Computed values

DFT-PBEsol gives Sn2CaS3 (P-3m1) a Debye temperature derived from elastic moduli of 320.0 K.
DFT-HSE06 predicts that double perovskite La2MgGeO6 (10 GPa) has a volume strain εV of -5.192 %.
DFT-PBEsol gives Sn2GeC5 (Pm) a D(E) averaged from about 0.2 eV below to about 0.2 eV above EF of 0.252 states/eV per atom.
DFT-PBEsol predicts that ordered SnSe0.5Te0.5 (R-3m) has a mean atomic volume of 28.6 Å^3/atom.
DFT-PBEsol predicts that ordered In0.2Ga0.8Sb (R3m) (4.5 GPa) has a minimum optical phonon frequency ω_min at the Γ point (imaginary modes negative) of 21.83 1/cm.
MACE-MPA-0 (machine-learned potential) gives ZnPdHf4 (Cmmm) (remark: without LO-TO splitting) a top zone-centre optical mode of 157 1/cm.
DFT-PBEsol gives Al2In3Sc3N8 (P2/m) (-2% [010] uniaxial strain) a minimum optical phonon frequency ω_min at the Γ point (imaginary modes negative) of 109.5 1/cm, a mean high-frequency relative permittivity of 8.432 and a static refractive index n(0) averaged over directions of 2.904.
DFT-r2SCAN gives Gd5In (P4/mmm) (remark: doubtful: it relaxed to a cell whose proportions differ from the given one's by over 8%) a bulk modulus B0 of 42 GPa.
DFT-r2SCAN gives IrAlLi2O4 (P2/m) ((100)-plane biaxial strain: +2%) a maximum distance from O to its first-shell neighbors of 2.330 Å and a strain component in the direction normal to (100) of -1.052 %.
DFT-PBEsol gives PbLaSbO6 (P312) a Voigt–Reuss–Hill shear modulus of 48.26 GPa, a Young's modulus (Voigt–Reuss–Hill average) of 128.3 GPa, a stiffness matrix element C11 of 220.9 GPa, a stiffness matrix element C12 of 122.2 GPa and a stiffness matrix element C13 of 88.61 GPa.
HISS predicts that CuRuZr4 (Cmmm) ((100)-plane biaxial strain: +1%) has a mean atomic volume of 19.4 Å^3/atom.
RPA@r2SCAN predicts that silver aluminate (AgAlO2) (I-42d) has an E_form of -2.13 eV/atom.
rigid-ion Morse (force field) predicts that cubic CaSiO3 perovskite (Pm-3m) (-1% uniaxial strain along [001]) has a mean atomic volume of 9.6 Å^3/atom. Experiment gives unstrained CaSiO3 (P-1) a volume of 12.56 Å³/atom (diffraction).
DFT-HSE06 predicts that CdZnHgMgTe4 (Cm) ((010)-plane biaxial strain: -1%) has a calculated direct gap Eg,dir of 1.398 eV, a strain energy Es of 1.401 meV atom⁻¹ and an average in-plane stress (tensile positive) of -0.669 GPa.
AM05 gives Zn3SeTe2 (P63mc) (remark: doubtful: it includes the strain energy of another functional's geometry) an E_form of -0.33 eV/atom.
vdW-DF3-opt1 gives Ga2InNSb2 (Cm) (remark: doubtful: it includes the strain energy of another functional's geometry) an E_form of 0.02 eV/atom.
DFT-PBEsol predicts that BaPdO3 (P63mc) (+2.4% uniaxial strain along [11-20]) has a minimum optical phonon frequency ω_min at the Γ point (imaginary modes negative) of 67.36 1/cm, a mean high-frequency relative permittivity of 5.639 and a static refractive index n(0) averaged over directions of 2.375.
evGW@r2SCAN gives LiYSe2 (P4/mmm) a calculated E_gap of 1.78 eV.
rVV10 predicts that ZrHf2Se2Te4 (P3m1) (+0.8% [11-20] uniaxial strain) has a D(E) averaged from about 0.2 eV below to about 0.2 eV above EF of 0.229 states/eV per atom, a strain energy Es of 0.341 meV atom⁻¹ and a σ_uniaxial (tensile > 0) of 0.544 GPa.
DFT (LDA) gives cinnabar (HgS) (P3221) a mean atomic volume of 22.0 Å^3/atom. As measured, HgS (P3221) has a volume of 23.55 Å³/atom (diffraction).
DFT-r2SCAN predicts that SnGeSi (C2/m) ((100)-plane biaxial strain: -1.6%) has a maximum distance from Sn to its first-shell neighbors of 2.806 Å and a strain component in the direction normal to (100) of 0.836 %.
PET-OMat-S (machine-learned potential) predicts that Sn2AsS (R-3m) has a mean atomic volume of 24.4 Å^3/atom.
DFT-PBEsol predicts that calcium metatantalate (CaTa2O6) (P4/mmm) has a bulk modulus B0 of 212 GPa.
DFT-PBEsol gives Hf2Al2O7 (C2/m) a minimum optical phonon frequency ω_min at the Γ point (imaginary modes negative) of -107.9 1/cm, a mean high-frequency relative permittivity of 3.920 and a static refractive index n(0) averaged over directions of 1.980.